Computed values

1. MoSSe (P-6m2), +1.5% biaxial strain in the (0001) plane: PBE+D3(BJ) volume 18.9 Å³/atom
2. CrTiN2 (P4/mmm), +3.6% uniaxial strain along [001]: r2SCAN meta-GGA volume 9.5 Å³/atom
3. LiBGeO$_{4}$ (I$\bar{4}$), -1.2% (001) biaxial strain: SevenNet-0 (machine-learned potential) (remark: without LO-TO splitting) highest zone-center phonon frequency 865 cm-1
4. wurtzite gallium(III) antimonide, +1.2% (0001) biaxial strain: DFT (PBE) volume 30.6 Å³/atom
5. LaInOTe (R3m): MACE-MPA-0 (machine-learned potential) bulk modulus 54 GPa
6. Fe$_{4}$Mn (Fmmm): DFT-LDA net magnetic moment 1.82 μB/atom
7. WPt (P4/mmm): DFT (PBEsol) volume 15.1 Å³/atom
8. Pb$_{2}$CuIn (P4/mmm), using the Pt$_{2}$CuIn cell parameters: DFT (PBEsol) resistivity times mean free path, ρλ (mean over directions) 6.314 10⁻¹⁶ Ω m², resistivity times mean free path, ρλ (in the basal plane) 6.252 10⁻¹⁶ Ω m², resistivity times mean free path, ρλ (along c) 6.441 10⁻¹⁶ Ω m², Poisson's ratio (Hill average) 0.430
9. NaSb (P6$_{3}$/mmc), starting prototype: wurtzite: optB88-vdW volume 36.7 Å³/atom; vs measured: NaSb (P21/c): volume = 29.80 Å³/atom (diffraction)
10. NiAuMg$_{2}$ (P4/mmm), -0.5% (110) biaxial strain: PET-OMAD-S (machine-learned potential) (remark: doubtful: it relaxed to a cell whose proportions differ from the given one's by over 8%) volume 15.4 Å³/atom
11. CdCuO$_{2}$ (P3m1): DFT (PBE) density of states within about 0.2 eV of the Fermi level 0.875 states/eV per atom, mean Fermi velocity 1.606 10⁵ m/s
12. scandium orthoaluminate (R3c): DFT-LDA (remark: doubtful) mean electron effective mass 2.64 m_e
13. PtPdSi$_{2}$ (P2$_{1}$/m), -3% biaxial strain parallel to (010), zero out-of-plane strain: DFT (PBEsol) density of states within about 0.2 eV of the Fermi level 0.204 states/eV per atom, energy relative to the unstrained cell 35.99 meV/atom, mean in-plane stress, positive in tension -14.11 GPa
14. hexaindium heptasulfide (P2$_{1}$/m): DFT (PBEsol) density 5.165 g/cm³, mean distance to the nearest neighbour 2.598 Å, lattice constant a 9.058 Å, lattice constant b 3.882 Å, lattice constant c 17.06 Å, β of the conventional cell 101.8 °; vs measured: a = 9.088 Å (on the paper's own axes)
15. Fe$_{8}$Co$_{5}$Pd$_{3}$ (Cmm2): PET-OMat-S (machine-learned potential) volume 12.5 Å³/atom
16. alpha-trisilicon tetranitride, uniaxial strain ε = +1.6% along [11$\bar{2}$0]: DFT (PBE) volume 10.9 Å³/atom; vs measured: unstrained Si3N4 (P31c): volume = 10.49 Å³/atom (diffraction)
17. Hg2SSe (P4/mmm): BLYP density of states within about 0.2 eV of the Fermi level 0.463 states/eV per atom, mean Fermi velocity 4.681 10⁵ m/s
18. Na$_{2}$VNbO$_{6}$ (Fm$\bar{3}$m): B3LYP calculated band gap 2.12 eV
19. ZnPb$_{3}$O$_{4}$ (I4mm): HSE06@PBE calculated smallest direct gap 3.164 eV
20. Sc2GeSiO7 (Cm), -0.8% biaxial strain in the (001) plane: PET-OMat-S (machine-learned potential) volume 12.2 Å³/atom
21. Mg$_{17}$CoAl$_{11}$ (Cm): DFT (PBE) volume 19.6 Å³/atom
22. In$_{2}$GaN$_{3}$ (Cm): PBE+D3 volume 14.6 Å³/atom
23. TaPtAs$_{2}$Br$_{2}$ (Pm): PBE+D3(BJ) lattice constant a 5.917 Å, lattice constant b 3.257 Å, lattice constant c 7.462 Å, density 8.513 g/cm³, mean distance to the nearest neighbour 2.578 Å, β of the conventional cell 111.6 °
24. palladium (Fm$\bar{3}$m): GFN1-xTB (tight binding) shear modulus (Hill average) 8.47 GPa, Young's modulus (Hill average) 24.93 GPa, elastic constant C11 151.0 GPa, elastic constant C12 148.5 GPa, elastic constant C44 22.57 GPa, Poisson's ratio (Hill average) 0.472; vs measured: shear modulus = 50 GPa (fcc, 293 K), Young's modulus = 117 GPa (cold worked), C11 = 227.1 GPa (fcc, 298 K), C12 = 176.04 GPa (fcc, single crystal, 300 K, adiabatic), C44 = 71.2 GPa (0 K, low-temperature limit), Poisson's ratio = 0.39 (fcc, 298 K, annealed)